Crystal  Space group  Method  Cell volume per atom [Å3/atom]  experimental value
ordered Ta₀.₅Nb₀.₅P  Pc  DFT (r2SCAN)  15.9  -
FeSb₂  Pnnm  PET-OMat-S (machine-learned potential)  20.4  volume = 20.32 Å³/atom (diffraction)